{"compound": "defect chalcopyrite zinc thiogallate", "method": "PBE+D4", "directionally averaged hole effective mass (harmonic mean) [m0]": 0.448}
{"compound": "2H-silicon", "system": "(101̄0) in-plane biaxial strain of +3%", "method": "modified Tersoff (force field)", "atomic volume [Å3/atom]": 20.9, "expt.": "unstrained Si (Fd-3m): volume 20.02 Å³/atom (diffraction)"}
{"compound": "ScAlN₂ (scandium aluminum nitride)", "space_group": "P4̄m2", "system": "(001) in-plane biaxial strain of -1.6%", "method": "PBE", "strain energy per atom [meV per atom]": 4.064, "mean in-plane normal stress in the tension-positive convention [GPa]": -3.177}
{"compound": "wurtzite CdS", "space_group": "P63mc", "system": "at 1.5 GPa", "method": "PBEsol", "remark": "doubtful", "average linear thermal expansion coefficient at 300 K [ppm/°C]": 1.770, "expt.": "CdS (hexagonal, P63mc) at ambient pressure: linear thermal expansion coefficient 4 10⁻⁶/K (300 K)"}
{"compound": "rutile-type osmium dioxide", "system": "(110) in-plane biaxial strain of -4.5%", "method": "r2SCAN", "calculated VBM–CBM gap [eV]": 0.00}
{"compound": "Ti₂InB (titanium indium boride)", "space_group": "P6₃/mmc", "system": "with the lattice vectors of Ti₂InC", "method": "PBEsol", "calculated VBM–CBM gap [eV]": 0.00}
{"compound": "Ti2AlB6", "space_group": "R-3m", "method": "LDA", "bulk modulus B [GPa]": 256}
{"compound": "B2 CuPd", "space_group": "Pm3̄m", "method": "MACE-MPA-0 (machine-learned potential)", "bulk modulus B [GPa]": 144}
{"compound": "zinc blende aluminum arsenide", "space_group": "F4̄3m", "system": "uniaxial strain ε = -1% along [111]", "method": "GFN1-xTB (tight binding)", "atomic volume [Å3/atom]": 21.6, "expt.": "unstrained AlAs (F-43m): volume 22.67 Å³/atom (diffraction)"}
{"compound": "zinc blende ZnS", "space_group": "F4̄3m", "system": "(001) plane strained biaxially by +1.6%, remaining dimensions unchanged", "method": "GW (G0W0@PBE)", "calculated smallest direct gap [eV]": 3.192, "expt.": "unstrained ZnS (F-43m): band gap 3.7 eV (295 K, optical transmission)"}
{"compound": "intermetallic AgNi₂Sn", "space_group": "Fm3̄m", "method": "LDA", "DOS within ~0.2 eV of E_F [states/eV per atom]": 0.513, "avg. Fermi velocity v_F [10⁵ m/s]": 6.715, "Hill shear modulus [GPa]": 36.81, "modulus of elasticity (Hill average) [GPa]": 103.2, "stiffness matrix element C11 [GPa]": 187.3, "stiffness matrix element C12 [GPa]": 170.7}
{"compound": "cubic potassium tantalate", "system": "(001) in-plane biaxial strain of +1.2%", "method": "PBE", "atomic volume [Å3/atom]": 13.3, "expt.": "unstrained KTaO3 (Pm-3m): volume 12.69 Å³/atom (298 K, diffraction)"}